{"formula": "LiCa2AgBr6", "sg": "R3", "case": "+4.5% uniaxial strain along [1-100]", "xc": "GLLB-SC", "calculated Eg^dir [eV]": 5.574}
{"formula": "NaBa₂AgBr₆", "sg": "#146", "case": "2 GPa", "xc": "DD-r²SCANH", "calculated Eg^dir [eV]": 5.550}
{"formula": "NiAlGe", "sg": "F-43m", "xc": "HSE06 hybrid DFT", "remark": "doubtful: it includes the strain energy of another functional's geometry", "E_form [eV atom⁻¹]": -0.46}
{"formula": "ZnTiN2", "sg": "P3m1", "xc": "r2SCAN meta-GGA", "me* [m0]": 1.69}
{"formula": "RuCuGaAl", "sg": "#216", "case": "at the lattice parameters of RuPdGaAl", "xc": "optB88-vdW", "density of electronic states g(E) within roughly 0.2 eV on either side of the Fermi level [states/eV per atom]": 0.468, "average band velocity magnitude at EF [10⁵ m/s]": 6.203}
{"formula": "CaAl₂SeTe₃", "sg": "#1", "xc": "DFT (PBEsol)", "remark": "doubtful: the cells may differ in a second way, such as a distortion that only some of them made, so their differences needn't come from the stated change", "average Ca-site bond length (4 nearest neighbors) [Å]": 3.116}
{"formula": "SrPbF6", "sg": "R-3", "case": "+6.75% shear strain between [1-100] and [11-20]", "xc": "r2SCAN meta-GGA", "E_strained − E_unstrained [meV per atom]": 2.742}
{"formula": "ZrScSb", "sg": "#129", "xc": "r²SCAN+D3(BJ)+SOC", "volume per atom [A^3/atom]": 22.0}
{"formula": "LiVOsPb", "sg": "F-43m", "xc": "SCAN", "calculated band-gap energy [eV]": 0.45}
{"formula": "BaPtAl₂", "sg": "#166", "xc": "DFT-LDA", "density of electronic states g(E) within roughly 0.2 eV on either side of the Fermi level [states/eV per atom]": 0.739, "average band velocity magnitude at EF [10⁵ m/s]": 4.410}
{"formula": "Mg2SeTe", "sg": "P3m1", "case": "+2.25% shear strain between [0001] and [1-100]", "xc": "r2SCAN meta-GGA", "average nearest-neighbor distance ⟨dNN⟩ [Å]": 2.629, "minimum first-shell distance around Mg [Å]": 2.573, "longest center-to-vertex distance in the Mg coordination polyhedron [Å]": 2.803}
{"formula": "Cd2HgSTe2", "sg": "P3m1", "xc": "r2SCAN meta-GGA", "remark": "without LO-TO splitting", "highest optical phonon frequency at Γ [cm^-1]": 257}
{"formula": "RbYO2", "sg": "P63/mmc", "xc": "PET-OMat-S (machine-learned potential)", "remark": "without LO-TO splitting", "highest optical phonon frequency at Γ [cm^-1]": 485}
{"formula": "KSeBiS", "sg": "#8", "xc": "AM05", "remark": "doubtful: this method may have relaxed the cell to another structure than the given one", "volume per atom [A^3/atom]": 32.7}
{"formula": "Ti₆O", "sg": "#162", "case": "uniaxial strain ε = -1% along [112̄0]", "xc": "DFT (PBEsol)", "lowest optical-branch frequency at the BZ center (negative for an imaginary mode) [cm^-1]": 143.3}
{"formula": "MgCdSnSe3", "sg": "Cm", "xc": "HSE06 hybrid DFT", "unit cell dimension a [Å]": 7.022, "b-axis length [Å]": 4.056, "cell parameter along the c axis [Å]": 9.974, "D_calc [g/cm³]": 5.755, "average nearest-neighbor distance ⟨dNN⟩ [Å]": 2.833, "average bond length from Se to its 6 closest atoms [Å]": 2.874}
{"formula": "Mo₂Pt₃Ni", "sg": "#187", "xc": "HSE06 hybrid DFT", "E_form [eV atom⁻¹]": -0.08}
{"formula": "Pb₆MgSe₇", "sg": "#139", "case": "at the lattice parameters of Pb₆CdSe₇", "xc": "HSE06 hybrid DFT", "calculated band-gap energy [eV]": 1.08}
{"formula": "Cu₃AsS₄", "sg": "#215", "xc": "r2SCAN meta-GGA", "unit cell dimension a [Å]": 5.259, "D_calc [g/cm³]": 4.496, "average nearest-neighbor distance ⟨dNN⟩ [Å]": 2.274, "minimum first-shell distance around S [Å]": 2.270, "longest center-to-vertex distance in the S coordination polyhedron [Å]": 2.298, "experiment": "Cu3AsS4 (enargite, Pmn21): density = 4.45 g/cm³ (natural mineral)"}
{"formula": "Co4MnFe3", "sg": "Im-3m", "xc": "r2SCAN meta-GGA", "density of electronic states g(E) within roughly 0.4 eV on either side of the Fermi level [states/eV per atom]": 0.230, "near-EF spin polarization [%]": 26.88, "Γ-point frequency of the computational cell's topmost phonon branch [cm^-1]": 328.3, "max. atomic spin moment ms [μ_B]": 3.358}
{"formula": "HP1-SiS₂", "case": "8 GPa", "xc": "DFT-LDA", "remark": "without LO-TO splitting", "highest optical phonon frequency at Γ [cm^-1]": 606, "experiment": "SiS2 (bulk chain structure of edge-sharing tetrahedra, Ibam) at ambient pressure: highest zone-centre phonon = 630 cm⁻¹ (Raman)"}
{"formula": "LiCd₂InS₄", "sg": "#121", "xc": "r2SCAN meta-GGA", "calculated Eg^dir [eV]": 2.150}
{"formula": "YPdGe₂", "sg": "#166", "xc": "RPA@r²SCAN", "E_form [eV atom⁻¹]": -0.74}
{"formula": "In₃AlAs₂Sb₂", "sg": "#35", "case": "uniaxial strain ε = +1% along [010]", "xc": "SevenNet-l3i5 (machine-learned potential)", "volume per atom [A^3/atom]": 31.3}